We ran r2SCAN on ZrTi2Ir3 [P4/mmm] and found that its mean imaginary dielectric constant ε₂ due to interband transitions at wavelengths of 800 to 2500 nm is 40.

We ran r2SCAN on W4Cr2Al3C3 [C2/c] and found that its avg. Bader vol. (W) is 17.0 Å^3, its avg. Bader vol. (Cr) is 11.0 Å^3, its avg. Bader vol. (Al) is 11.8 Å^3 and its avg. Bader vol. (C) is 9.3 Å^3.

When C14H19NO5S [P21] is calculated with r2SCAN+SOC, the spin-orbit-induced spin splitting in the valence band is 0.00 meV and the SOC-induced conduction-band spin splitting is 0.00 meV.

We ran r2SCAN on Ca2PtAlO6 [P21/c] and found that its B_0 is 188 GPa.

We ran r2SCAN on BaAg2S2 (barium silver sulfide) [I4/mmm] and found that its V/N is 23 Å³ per atom. Measurements on BaAg2S2 (P-3m1) find a volume of 23.97 Å³/atom (diffraction).

We ran r2SCAN on intermetallic TaRhPt2 [I4/mmm] and found that its electronic density of states at the Fermi level N(E_F) is 0.56 per eV per atom.

We ran r2SCAN+rVV10 on AlBr2Cl [Amm2] and found that its nearest-neighbour Al–Cl distance is 2.33 Å and its nearest-neighbour Al–Br distance is 2.49 Å.

When PtAgZn2 [P4/mmm] is calculated with r2SCAN, the σ_abs/V for a small spherical nanoparticle in water at λ = 400–700 nm is 22 μm²/μm³ and the σ_abs/V for a small spherical nanoparticle in water at λ = 700–1350 nm is 4.3 μm²/μm³.

We ran r2SCAN on antiperovskite Ti3AlN and found that its Drude plasma energy ħΩ_p is 2.11 eV, its rms Fermi velocity ⟨v_F²⟩^(1/2) is 1.77 ×10⁵ m/s and its ρλ is 21.0 ×10⁻¹⁶ Ω m².

When intermetallic MgPd4Ag4 [I4/mmm] is calculated with r2SCAN, the electric field gradient (EFG) V_zz at magnesium nuclei is 0.68 ×10²¹ V/m², the asymmetry parameter of the electric field gradient at Mg is 0.00, the magnitude of C_Q(Mg) is 3.29 MHz, the position of the highest-frequency peak in the magnesium NQR spectrum is 0.987 MHz, the electric field gradient (EFG) V_zz at palladium nuclei is 3.00 ×10²¹ V/m² and the asymmetry parameter of the electric field gradient at Pd is 0.33.

When La5MgRe3O16 (lanthanum magnesium rhenium oxide) [P-1] is calculated with r2SCAN, the bulk/shear modulus ratio is 2.24, the longitudinal speed of sound is 5.49 km/s, the transverse sound velocity is 2.90 km/s, the average speed of sound is 3.25 km/s, the Debye temp. is 412 K and the κ_ph,min is 1.1 W/mK.

We ran HSE06 on CsRbReS4 (cesium rubidium rhenium sulfide) [P21/m] and found that its calculated smallest valence-to-conduction band separation at the same k-point is 0.73 eV.

When intermetallic Y3NiGa3Sn2 [P-62m] is calculated with r2SCAN, the electronic density of states at the Fermi level N(E_F) is 0.53 per eV per atom.

We ran r2SCAN on HoY4N5 (holmium yttrium nitride) [I4/mmm] and found that its V/N is 15 Å³ per atom.

When Sr2Au2Sb (strontium gold antimonide) [C2/m] is calculated with r2SCAN+rVV10, the ρλ figure of merit along the worst transport axis is 98.7 ×10⁻¹⁶ Ω m².

We ran r2SCAN on CaAlGe (calcium aluminum germanide) [P-6m2] and found that its V/N is 23 Å³ per atom.

We ran r2SCAN on intermetallic Yb7Ni4Sn13 [P4/m] and found that its Yb 5d electron count per atom (filled states) is 1.9, its barycentre of the filled part of the Yb 5d band referenced to the Fermi energy is -3.54 eV, its Yb 4f electron count per atom (filled states) is 13.8, its barycentre of the filled part of the Yb 4f band referenced to the Fermi energy is -0.30 eV, its Ni 3d electron count per atom (filled states) is 8.9 and its barycentre of the filled part of the Ni 3d band referenced to the Fermi energy is -2.08 eV.

When InSn(BF4)F2 [C2] is calculated with r2SCAN+rVV10, the nearest-neighbour B–F distance is 1.39 Å, the nearest-neighbour Sn–F distance is 2.04 Å and the nearest-neighbour In–F distance is 2.25 Å.

When intermetallic Hf2Zr6Fe [P-62m] is calculated with r2SCAN, the ρλ figure of merit along the worst transport axis is 48.3 ×10⁻¹⁶ Ω m².

When SrYAuS3 (strontium yttrium gold sulfide) [Cmcm] is calculated with HSE06, the calculated smallest valence-to-conduction band separation at the same k-point is 2.57 eV, the bandgap calculated with spin–orbit coupling (SOC) is 2.53 eV and the calculated minimum direct band gap with spin-orbit coupling is 2.53 eV.

When AcAu3Si (actinium gold silicide) [I4mm] is calculated with r2SCAN, the interband ε_2 at 3 eV is 5.4 and the interband ε_2 at 5 eV is 7.9.

When Rb2NaMoOF5 [Fmm2] is calculated with r2SCAN+U shifted to the HSE06 gap, the long-wavelength limit of the optical refractive index n_∞ is 1.58, the electronic part of the relative permittivity (ε_el) is 2.51, the refractive index at 589 nm is 1.60, the birefringence Δn at long wavelengths is 0.148, the optical anisotropy Δn (589 nm) is 0.167 and the direct absorption onset at α = 1 μm⁻¹ is 4.20 eV.

When intermetallic Ba2In2Sn7 [C2/m] is calculated with r2SCAN, the real part of the dielectric function at 633 nm is -2.3 and the dielectric loss factor ε″ at 633 nm wavelength is 24.

When C22H24O6S2 [P-1] is calculated with r2SCAN+rVV10, the elastic modulus c11 is 20.4 GPa, the elastic modulus c12 is 10.6 GPa, the elastic modulus c13 is 8.1 GPa, the elastic modulus c22 is 21.6 GPa, the elastic modulus c23 is 12.3 GPa and the elastic modulus c33 is 24.2 GPa.